First-principles data

| compound | space group | method | result | experiment |
|---|---|---|---|---|
| LaTiSbO$_6$ | P312, trigonal | HSE06 | computed minimum direct band gap 4.88 eV; density 5.51 g/cc; decomposition energy ΔE$_d$ (compound minus competing phases) -13 meV/atom | - |
| ditantalum pentoxide (Ta$_2$O$_5$) | I$\bar{4}$m2, tetragonal | HSE06 | computed minimum direct band gap 2.06 eV; computed band-gap energy (incl. SOC) 0.91 eV | Ta2O5 (Amm2): band gap = 4.0 eV (powder, diffuse reflectance); Ta2O5 (phase not stated): band gap = 3.9 eV |
| Sr$_5$Nb$_2$O$_{10}$ | P1, triclinic | HSE06 | computed minimum direct band gap 4.45 eV | - |
| CsScSe$_2$ | C2/c, monoclinic | HSE06 | computed minimum direct band gap 3.34 eV; density 3.80 g/cc; decomposition energy ΔE$_d$ (compound minus competing phases) 59 meV/atom | - |
| PtTiS4 | P4122 | HSE06 | computed minimum direct band gap 1.37 eV; computed band-gap energy (incl. SOC) 1.33 eV | - |
| calcium monoaluminate (CaAl$_2$O$_4$) | P2$_1$/m, monoclinic | HSE06 | computed minimum direct band gap 6.45 eV | - |
| AlSi$_3$C$_3$NF | P$\bar{3}$m1, trigonal | HSE06 | computed minimum direct band gap 3.33 eV | - |
| CsKSi$_2$ | R3, rhombohedral | HSE06 | computed minimum direct band gap 1.81 eV | - |